Computed values

According to AMSET (on r2SCAN's bands), MgCd2TeSe2 in I-4m2, No. 119 (light: lamp, lifetime: 1, gap: HSE06, bands: semilocal) has an electron drift mobility in the PV cell of 303.4 cm² V⁻¹ s⁻¹ and a μ_p in the cell of 49.7 cm² V⁻¹ s⁻¹.
At the r2SCAN+rVV10 level, BrF5 in P-1, No. 2 shows an E_f of -1.04 eV atom⁻¹.
At the r2SCAN meta-GGA level, Sr5As2S2 in C2/m, No. 12 shows a theoretical density of 3.52 g/cm³, a formation energy with respect to competing phases of 85 meV atom⁻¹ and a cohesive energy of 4.05 eV atom⁻¹.
At the HSE06 hybrid DFT level, Li2AgF6 in C2/m, No. 12 shows a computed E_g^dir of 2.04 eV.
According to r2SCAN+rVV10, ScWAs3 in Pmn2_1, No. 31 has a theoretical density of 8.29 g/cm³, a formation energy with respect to competing phases of 126 meV atom⁻¹, a cohesive energy of 4.93 eV atom⁻¹ and a total density of states (TDOS) at E_F of 0.20 per eV per atom.
At the r2SCAN+U level, Mg17Mn3V5O25 in Cm shows a bulk modulus B of 169 GPa.
At the r2SCAN meta-GGA level, TaFe3 in Cmcm, No. 63 (no spin) shows an atomic volume of 11.9 A^3/atom.
At the r2SCAN meta-GGA level, Sc2Ge5 in Pmm2 shows a net spin moment of 0.00 μ_B/atom.
At the r2SCAN meta-GGA level, AlSi2C2N in Cmc21 shows a theoretical density of 3.23 g/cm³, a formation energy with respect to competing phases of 41 meV atom⁻¹ and a cohesive energy of 6.19 eV atom⁻¹.
At the r2SCAN+rVV10 level, YSnVS5 in P2_1/m, No. 11 shows a computed bandgap of 0.00 eV.
At the r2SCAN+DMFT at 600 K with a fixed double counting, paramagnetic level, SrVO3 in P6_3/mmc, No. 194 (double counting: fixed, bands: r2scan, kelvin: 600) shows a DMFT-calculated electronic gap of the paramagnet of 0.0 eV, a largest long-lived local moment of the paramagnet along a single axis from dynamical mean-field theory of 0.59 μB and a largest single-axis instantaneous local moment from dynamical mean-field theory of 1.69 μB.
At the HSE06 hybrid DFT level, NbVO5 in Pmn2_1, No. 31 shows a computed bandgap of 3.26 eV.
At the r2SCAN meta-GGA level, NbFe2C2 in P-3m1, No. 164 shows an E_f of -0.05 eV atom⁻¹.
At the r2SCAN meta-GGA level, Zr3CoC in Cmcm, No. 63 shows an E_f of -0.50 eV atom⁻¹.
At the r2SCAN+rVV10 level, Ge2WSe7 in I4/mcm, No. 140 shows an E_f of -0.05 eV atom⁻¹.
At the r2SCAN meta-GGA level, YGe3N5 in P-6m2, No. 187 shows a net spin moment of 0.00 μ_B/atom.
According to r2SCAN meta-GGA, HfNb2S in P4/nmm, No. 129 has an E_f of -0.78 eV atom⁻¹.
At the spin-polarised G0W0@HSE06 level, Li7Nb2O9 in P-1, No. 2 (start: HSE06) shows a height of the lowest empty d state above the conduction band bottom from one-shot GW on top of HSE06 of 2.54 eV.
At the r2SCAN meta-GGA level, HfTa2W3 in R3m, No. 160 shows a net spin moment of 0.00 μ_B/atom.
At the r2SCAN meta-GGA level, Fe4Ru5Rh3Sn4 in P-43m shows an atomic volume of 14.9 A^3/atom.
According to r2SCAN meta-GGA, W2Fe6C (120) in Pmmm, No. 47 has a vacuum work function of 4.35 eV.
At the r2SCAN meta-GGA level, Mn2TiO6 in P4_2/mnm, No. 136 shows a maximum atomic magnetic moment μ_max of 2.41 μB, a net magnetization of 0.00 T and an energy of the lowest non-ferromagnetic order relative to the ferromagnetic state of -34 meV per magnetic atom.
According to r2SCAN meta-GGA, MnCo2CuAl4 in Cmmm, No. 65 has a net spin moment of 0.09 μ_B/atom.
According to r2SCAN meta-GGA, NaSiB3 in R-3m, No. 166 has a bulk modulus B of 112 GPa.
According to r2SCAN meta-GGA, CaPdAs in Pnma has an E_f of -1.04 eV atom⁻¹.
According to r2SCAN meta-GGA, MnPd2Al6 in I4/mmm, No. 139 has a shear modulus G of 31 GPa and a Young's modulus E of 85 GPa.
In experiments on TbFeO3 (Pnma), the formation enthalpy is -1384 kJ/mol (compiled experimental thermochemistry). According to r2SCAN meta-GGA, TbFeO3 in R3c, No. 161 has an E_f of -2.79 eV atom⁻¹.
According to r2SCAN meta-GGA, Ge2O(BO3)2 in Cm has a shear modulus G of 11 GPa and a Young's modulus E of 25 GPa.
According to r2SCAN meta-GGA, Sc2AlN3 in P3m1 has a theoretical density of 3.97 g/cm³, a formation energy with respect to competing phases of 42 meV atom⁻¹, a cohesive energy of 6.29 eV atom⁻¹ and a total density of states (TDOS) at E_F of 0.04 per eV per atom.
According to HSE06 hybrid DFT, La2MoO5 in P4/m has a computed bandgap of 1.51 eV.
According to r2SCAN+rVV10, Te3SeO12 in R-3, No. 148 has an atomic volume of 10.8 A^3/atom.
According to r2SCAN+rVV10, CuBi3 in Pnma, No. 62 has a computed bandgap of 0.00 eV.